| Formula | Symmetry | System | Functional | Remark | Result | experimental value |
|---|---|---|---|---|---|---|
| Sr2Si | Pnma | - | PBEsol+D3(BJ) | doubtful: it includes the strain energy of another functional's geometry | formation energy from the elements -0.5 eV per atom | formation enthalpy -0.4115 eV/atom (powder, 298 K, Knudsen effusion mass spectrometry and weight loss) |
| ZrI2Cl | Amm2 | - | r2SCAN+D3(BJ)-ATM | - | formation energy from the elements -1.6 eV per atom | - |
| ordered In$_{0.5}$Ga$_{0.5}$S$_{0.5}$Te$_{0.5}$ | P$\bar{6}$m2 | arsenic substitutional on tellurium (As$_{\mathrm{Te}}$), 1 in 8 | r2SCAN+D3(BJ)-ATM | doubtful | net spin magnetic moment per cell 0.000 μB; largest atomic spin magnetic moment 0.000 μB | - |
| BaPtTeO6 | P312 | - | HSE06 | - | theoretical energy band gap 4.0 eV | - |
| Ge2 Si2 Ta1 W1 | P4/mmm | - | optPBE-vdW | - | theoretical energy band gap 0.0 eV | - |
| (001) NaCl-type uranium monoantimonide surface | - | 9.1 Å film | PBEsol | - | density of states N(E) averaged over approximately E$_{F}$ ± 0.2 eV 3.593 states/eV per atom; electron spin polarization in an energy window around E$_{F}$ 87.93 %; largest atomic spin magnetic moment 2.323 μB | - |
| Au2 Nb1 | P6/mmm | rhenium substitutional on gold (Re$_{\mathrm{Au}}$), 5.56% Re | mBEEF | - | density of states N(E) averaged over approximately E$_{F}$ ± 0.4 eV 0.407 states/eV per atom | - |
| Y2HfN3 | I4/mmm | (001) surface, 14.1 Å film | r2SCAN | - | work function 2.2 eV | - |
| (001) Cl2 H2 Mg1 O1 surface | Pnma | 5.6 Å film | HSE12 | - | E$_{vac}$ − E$_{CBM}$ 1.4 eV | - |
| Co5Ga4Ge | P4/mmm | - | HSE06 | - | net magnetization 0.4 μ_B/atom | - |
| rhombohedral Bi2Se3 | R-3m | Co substituting for Bi, 1 in 14 | r2SCAN | doubtful: it includes the strain energy of another functional's geometry | energy of substitution 1.5 eV | - |
| F6 Fe1 Li1 Ra1 | P312 | neutral copper at an interstitial site (Cu$_{\mathrm{i}}$), 27-atom cell | r2SCAN | - | max. displacement of host atoms 0.187 Å | - |
| (010) ordered Cd$_{0.8}$Hg$_{0.2}$S$_{0.8}$Se$_{0.2}$ surface | Cm | 8.3 Å film | HISS | - | theoretical energy band gap 2.7 eV | - |
| Ag1 Ba1 Mg1 | I4/mmm | neutral vacancy on the silver sublattice (V$_{\mathrm{Ag}}$), 30-atom cell | HSE06 | - | density of states N(E) averaged over approximately E$_{F}$ ± 0.4 eV 0.671 states/eV per atom | - |
| In2B2As3Sb | Cm | (010) surface, 5.6 Å film | r2SCAN | - | surface energy per unit area 0.5 J m-2 | - |
| silver(III) fluoride | Im$\bar{3}$ | neutral copper at an interstitial site (Cu$_{\mathrm{i}}$), 32-atom cell | HSE06 | - | density of states N(E) averaged over approximately E$_{F}$ ± 0.4 eV 0.141 states/eV per atom | - |